Computed values

DFT-HSE06 run on Mg2BiSbO6 (space group #148) finished: computed smallest direct gap = 3.902 eV
DFT-PBEsol run on Zn3InGaO6 (space group #160) (remark: doubtful) finished: mean electronic relative permittivity = 4.731, long-wavelength refractive index (mean over directions) = 2.175
DFT (LDA) run on AgZnIn (space group #216) finished: density of states within about 0.2 eV of the Fermi level = 0.331 states/eV per atom, mean Fermi velocity = 12.90 10⁵ m/s
DFT-r2SCAN run on NaCaYF6 (space group P3) finished: bulk modulus = 89 GPa
PET-OMAD-S (machine-learned potential) run on RhCu5 (space group #155) finished: volume = 11.8 Å³ per atom
mBJ run on HfOSe (space group #129), on the lattice of HfOS finished: computed smallest direct gap = 1.240 eV
r²SCAN+D3(BJ)-ATM run on LuAs2O4Cl (space group #123) finished: volume = 13.5 Å³ per atom
DFT-HSE06 run on Nb3TiCN2 (space group #44) finished: density of states within about 0.2 eV of the Fermi level = 0.333 states/eV per atom
r²SCAN+rVV10 run on K2TiBr4Cl2 (space group #139) finished: formation energy = -1.96 eV per atom
DFT-HSE06 run on TiAuAl2 (space group #123) finished: elastic constant C13 = 87.90 GPa, elastic constant C33 = 212.9 GPa, elastic constant C44 = 78.55 GPa, Poisson's ratio (Hill average) = 0.271, longitudinal speed of sound in a polycrystal = 5.428 km/s, transverse speed of sound in a polycrystal = 3.042 km/s
DFT-HSE06 run on Ga7NP6 (space group #119) finished: lattice constant a = 3.777 Å, lattice constant c = 37.05 Å, density = 4.323 g/cm³, mean distance to the nearest neighbour = 2.293 Å
DFT-HSE06 run on chalcopyrite GaAs0.5P0.5 finished: formation energy = -0.49 eV per atom
DFT-HSE06 run on RbCd5 (space group #191) finished: density of states within about 0.2 eV of the Fermi level = 0.381 states/eV per atom
PET-MAD-S 1.6 (machine-learned potential) run on Hf2TiN2 (space group #166) finished: bulk modulus = 189 GPa
DFT-HSE06 run on ordered InP0.4As0.6 (space group #119) finished: computed smallest direct gap = 0.721 eV, hole mass (harmonic mean over directions) = 0.115 m_e [expt.: InP0.4As0.6 (alloy, F-43m): band gap 0.79 eV (film, 77 K, photoluminescence)]
mBEEF run on VPd2 (space group #71), -0.8% uniaxial strain along [001] finished: volume = 13.9 Å³ per atom [expt.: unstrained VPd2 (Immm): volume 14.18 Å³/atom (diffraction)]